DFT results

SrMg$_2$Sb$_2$O$_8$ in R$\bar{3}$, biaxial ε$_∥$ = +1.5%, (0001) plane by PBEsol → V/N 13.4 Å^3/atom
rock-salt InAs by PET-OMAD-S (machine-learned potential) → V/N 22.6 Å^3/atom; vs measured: InAs (F-43m): volume 27.79 Å³/atom (diffraction)
InBPSb in Pmmm by PBEsol → V/N 19.1 Å^3/atom
Ca$_4$Mg$_4$Si$_3$Ge in I4mm by HSE06 → V/N 23.4 Å^3/atom
Ge$_4$SPoTe$_2$ in Fmm2 by r²SCAN → V/N 27.2 Å^3/atom
Ti$_6$RuBi in Pm$\bar{3}$, at 6 GPa by PBEsol+SOC → V/N 15.9 Å^3/atom
NbRh$_2$Co in P4/mmm by HSE06 → V/N 13.4 Å^3/atom
BaLa$_2$Ir in R$\bar{3}$m, biaxial ε$_∥$ = +1%, (0001) plane by PET-OMat-S (machine-learned potential) → V/N 41.6 Å^3/atom
La₂Cu₂AlInGa₄ in Pmm2 by PBEsol → V/N 19.4 Å^3/atom
Zr$_2$N$_2$O in I4/mmm by LDA → V/N 17.0 Å^3/atom
Hf3Rh2PdAl3 in P-62m by r²SCAN → V/N 16.9 Å^3/atom
Pb$_3$Nb$_2$O$_8$ in R$\bar{3}$m by SevenNet-0 (machine-learned potential) → V/N 16.9 Å^3/atom